Calculations on the La-Co-Ag compound La<sub>2</sub>CoAg (P2/m) with DFT (PBEsol) yield an energy of formation of -0.11 eV per atom.
Calculations on the cobalt aluminum germanide Co<sub>5</sub>Al<sub>4</sub>Ge (P4/mmm) (ferromagnetic order) with BEEF-vdW (remark: doubtful: it includes the strain energy of another functional's geometry) yield an energy of formation of -0.48 eV per atom.
Calculations on La<sub>6</sub>Al<sub>2</sub>NO (Fm-3m) ((110)-plane biaxial strain: -3%) with DFT (r2SCAN) yield a volume of 24.9 Å³ per atom.
Calculations on carbon dioxide (CO<sub>2</sub>) (P4<sub>2</sub>/mnm) (relaxed from P41212) with HSE06+D3 (remark: doubtful: two programs disagree under rVV10) yield a volume of 15.2 Å³ per atom. Experimentally, CO2 (Pa-3) has a volume of 14.82 Å³/atom (150 K, diffraction).
With r2SCAN+D3(BJ), we obtain for C4H9NO2Se (P-1) (-0.5% uniaxial strain along [010]) a volume of 8.8 Å³ per atom.
With hybrid DFT (HSE06), we obtain for the Ba-Au-Ga compound BaAuGa<sub>2</sub> (Cmcm) a density of states within about 0.2 eV of the Fermi level of 0.412 states/eV per atom, a shear modulus (Hill average) of 22.29 GPa, a Young's modulus (Hill average) of 57.96 GPa, a Poisson's ratio (Hill average) of 0.300, a longitudinal speed of sound in a polycrystal of 3.154 km/s and a transverse speed of sound in a polycrystal of 1.686 km/s.
With N12, we obtain for the Ba-Sr-Au-Sn compound BaSrAu<sub>2</sub>Sn (Imm2) (Imm2-ordered, unlike-pair fraction 47%) (remark: doubtful: it includes the strain energy of another functional's geometry) an energy relative to the Imm2 order with 100% unlike pairs of -3.568 meV/atom.
With hybrid DFT (HSE06), we obtain for the chromium platinum cobalt phosphide CrPt<sub>4</sub>CoP (P4/mmm) (lattice fixed to that of CrPt<sub>4</sub>PdP) a net moment of 0.83 μB per atom.
With hybrid DFT (HSE06), we obtain for the calcium indium antimonide CaIn<sub>2</sub>Sb (P4/mmm) (at 1.5 gigapascals) a density of states within about 0.2 eV of the Fermi level of 0.420 states/eV per atom and a mean Fermi velocity of 7.364 10⁵ m/s.
With DFT (LDA), we obtain for gold monosulfide (AuS) (P2<sub>1</sub>/c) (remark: doubtful: it relaxed to a cell whose proportions differ from the given one's by over 8%) a bulk modulus of 75 GPa.
With PET-MAD-S 1.6 (machine-learned potential), we obtain for the zirconium silver fluoride ZrAgF<sub>6</sub> (Fm-3m) a lowest optical phonon at the zone centre (negative if imaginary) of 30.94 cm⁻¹.
Calculations on the Fe-Ni compound FeNi<sub>2</sub> (Pnma) with MACE-MPA-0 (machine-learned potential) yield a shear modulus (Hill average) of 92.29 GPa, a Young's modulus (Hill average) of 239.2 GPa, a Poisson's ratio (Hill average) of 0.296, a longitudinal speed of sound in a polycrystal of 6.119 km/s, a transverse speed of sound in a polycrystal of 3.294 km/s and an elastic Debye temperature of 488.3 K.